{"formula": "Ba2C", "sg": "R-3m", "case": "lattice fixed to that of Ba2N", "xc": "PBE+D3(BJ)", "remark": "doubtful", "density of states within about 0.2 eV of the Fermi energy [states/eV per atom]": 0.892}
{"formula": "anatase-type SnO2", "sg": "I41/amd", "expt.": "SnO2 (P42/mnm): longitudinal speed of sound 7.046 km/s (single crystal, Voigt-Reuss-Hill average of ultrasonic elastic constants), Debye temperature 570 K; SnO2 (cassiterite, P42/mnm): transverse speed of sound 3.4 km/s; SnO2 (rutile, P42/mnm): Poisson's ratio 0.294 (298 K, Hill average from single-crystal constants, ultrasonic pulse)", "xc": "PET-OMAD-S (machine-learned potential)", "elastic stiffness coefficient c44 [GPa]": 28.95, "ν (Hill average)": 0.365, "longitudinal wave speed c_L in a polycrystal [km s⁻¹]": 5.887, "polycrystalline transverse sound velocity [km s⁻¹]": 2.710, "Debye temperature derived from elastic moduli [K]": 379.7}